compound & space group & system & functional & remark & volume [Å³ per atom] & lab value \\
\hline
rhombohedral CsBrCl$_2$ & R$\bar{3}$m, No. 166 & - & LDA & - & 29.0 & - \\
rhombohedral Si$_2$I & R$\bar{3}$m, No. 166 & - & r²SCAN+rVV10 & - & 26.7 & - \\
D022-Mn$_3$Ga & I4/mmm, No. 139 & +2% [001] uniaxial strain & PBEsol & - & 12.0 & - \\
GaAlAs2 & P3m1 & +1% biaxial strain in the (0001) plane & CHGNet 0.3.0 (machine-learned potential) & - & 23.9 & - \\
Ba2V3O9 & P21 & - & HSEsol & - & 14.5 & volume 14.70 Å³/atom (diffraction) \\
La7Zn & Fm-3m & - & PBEsol & - & 30.9 & - \\
tetragonal Zr-In-Zn compound Zr$_3$In$_2$Zn & P4/mmm, No. 123 & - & PBEsol & - & 20.1 & - \\
tetragonal yttrium antimonide Y$_2$Sb & P4/nmm, No. 129 & - & r²SCAN+SOC & - & 28.3 & - \\
tetragonal cesium magnesium phosphide CsMg$_4$P$_3$ & P4/mmm, No. 123 & - & rSCAN & - & 25.1 & - \\
tetragonal SiNbC$_2$ & I4$_1$/amd, No. 141 & - & r2SCAN & - & 10.0 & - \\
orthorhombic In$_4$AsSb$_3$ & Pmm2, No. 25 & (001)-plane biaxial strain: +2% & r2SCAN & - & 34.0 & - \\
SnSi2Ge3 & P3m1 & - & GFN1-xTB (tight binding) & - & 24.5 & - \\
rhombohedral magnesium cadmium selenide MgCd$_5$Se$_6$ & R3, No. 146 & - & SevenNet-l3i5+D3(BJ) (machine-learned potential) & - & 28.3 & - \\
wolframite-type NiMoO$_4$ & - & (001)-plane biaxial strain: -2% & PBEsol & not the ground state & 10.0 & - \\
rhombohedral strontium nickel fluoride SrNiF$_6$ & R$\bar{3}$m, No. 166 & at a pressure of 12 GPa & PBEsol & - & 10.6 & SrNiF6 (R-3m) at ambient pressure: volume 12.02 Å³/atom (diffraction) \\
monoclinic Mg$_2$B$_2$C & C2/m, No. 12 & - & MS1 & doubtful & 13.4 & - \\